DFT results

| crystal | space group | experiment | method | remark | result |
|---|---|---|---|---|---|
| YbAgGe | #189 | - | HSE06+D3 | - | formation energy from the elements -0.50 eV per atom |
| sellaite (MgF2) | - | bulk modulus = 97.1 GPa (rutile, single crystal, 298 K, isothermal, high-pressure X-ray diffraction) | r2SCAN+D3 | - | bulk modulus K 107 GPa |
| cubic perovskite CaTiO3 | - | CaTiO3 (Pnma): volume = 11.17 Å³/atom (298 K, diffraction) | PET-OMat (a learned potential that was trained on PBE), at its own relaxed structure and not DFT's | - | volume 11.8 Å³/atom |
| cristobalite-type BPO4 | - | - | DFT-PBE | - | computed smallest direct gap 7.43 eV |
| defect chalcopyrite CdIn2Te4 | I-4 | volume = 34.10 Å³/atom (diffraction) | DFT (LDA) | - | volume 33.2 Å³/atom |
| CuCd(SeO3)2 | #14 | volume = 14.13 Å³/atom (293 K, diffraction) | DFT-HSE06 | - | volume 14.9 Å³/atom |
| rutile MnF2 | P42/mnm | highest zone-centre phonon = 476 cm⁻¹ (rutile, single crystal, 298 K, B2g, highest Raman-active mode; infrared modes not listed, Raman scattering) | DFT (LDA) | without LO-TO splitting | highest Γ-point phonon frequency 468 cm⁻¹ |
| ZrPt | Cmcm | formation enthalpy = -190 kJ/mol | rVV10 | - | formation energy from the elements -1.07 eV per atom |
| yellow-phase CsSnI3 | - | volume = 43.59 Å³/atom (300 K, diffraction) | DFT-r2SCAN | - | volume 45.4 Å³/atom |
| SrAuSi3 | #107 | - | rev-vdW-DF2 | - | formation energy from the elements -0.39 eV per atom |
| rhombohedral Sb | #166 | C33 = 44.8 GPa (trigonal, single crystal, 298 K), C44 = 39.5 GPa (single crystal, 298 K), C66 = 34.2 GPa (single crystal, 298 K) | AM05 | - | elastic stiffness constant C33 46.6 GPa; elastic stiffness constant C44 38.7 GPa; elastic stiffness constant C66 38.6 GPa |
| Pb2NbO2(SeO3)2Cl | #4 | - | DFT-PBE | - | formation energy from the elements -1.44 eV per atom |